DFT results

| Crystal | Symmetry | Case | Theory | Remark | Result | observed |
|---|---|---|---|---|---|---|
| U2PN2 | P-3m1 | - | HISS | - | maximum atom-resolved spin moment 1.251 μ_B | ordered moment 1.7 μB (for U, 4 K, neutron diffraction) |
| Au4GaSnSb2 | I4/mmm | (100) facet, 14.0 Å thick | LDA | doubtful | electronic density of states near the Fermi level (within about 0.2 eV) 0.482 states/eV per atom | - |
| monoclinic aluminum niobate | - | (001) facet, 6.2 Å thick | HSE06@PBE | - | computed bandgap 5.72 eV | - |
| MgScZrIr | F-43m | (110) facet, 9.4 Å thick | GGA-PBEsol | - | work function 3.93 eV | - |
| CoSi4 | P3121 | As dopant on a Si site (As_Si) (site 2 of 3), site fraction 1/24 | LDA | doubtful: it includes the strain energy of another functional's geometry | energy of substitution 0.27 eV | - |
| Ca2Ta3NbRu6 | I4mm | - | r²SCAN | - | bulk modulus K 145 GPa | - |
| Ba2SrCa | P4mm | neutral Ba interstitial (Ba_i), 32 atoms per supercell, pure elements as reference | r2SCAN+SOC | doubtful: it includes the strain energy of another functional's geometry | E_f 1.46 eV | - |
| Ti5Pt3 | Cmmm | - | r²SCAN | - | V/N 15.8 A^3/atom | - |
| Mg3Pt12Bi | P4/mmm | Ni dopant on a Pt site (Ni_Pt) (site 3 of 5), site fraction 1/24 | r²SCAN | - | a-axis length 3.967 Å; c lattice constant 15.90 Å; doped-site bond distance d_avg, averaged over the 12 nearest neighbours 2.741 Å; change in average atomic volume -0.685 % | - |
| SrBi2HfO6 | R3 | - | r²SCAN | - | a-axis length 6.003 Å; c lattice constant 15.04 Å; D_calc 8.281 g/cm³; mean nearest-neighbor separation 2.172 Å; mean nearest-neighbor distance dNN(O) 2.108 Å | - |
| V2CGe | P63/mmc | (11-20) facet, 7.4 Å thick | GGA-PBEsol | - | γ_surf 2.76 J/m2 | - |
| CdInSbS | R3m | (11-20) facet, 11.0 Å thick | TM | - | ionization potential (IP) 4.96 eV | - |
| In2Ga2Al3Sb7 | Imm2 | neutral Sb on the In site (Sb_In), 28 atoms per supercell, pure elements as reference | rVV10 | doubtful: it includes the strain energy of another functional's geometry | E_f 1.41 eV | - |
| Ti2AlN MAX phase | - | Li dopant on an Al site (Li_Al), site fraction 1/8 | SevenNet-l3i5 (machine-learned potential) | - | energy of substitution 1.68 eV | - |
| Pb2TaRuO6 | R-3 | (11-20) facet, 11.3 Å thick | r²SCAN | - | γ_surf 1.22 J/m2 | - |
| LaLuNb2O8 | P2 | - | GGA-PBEsol | - | computed widest DOS gap near the Fermi level EF 3.368 eV; computed E_LUMO − E_HOMO 3.368 eV | - |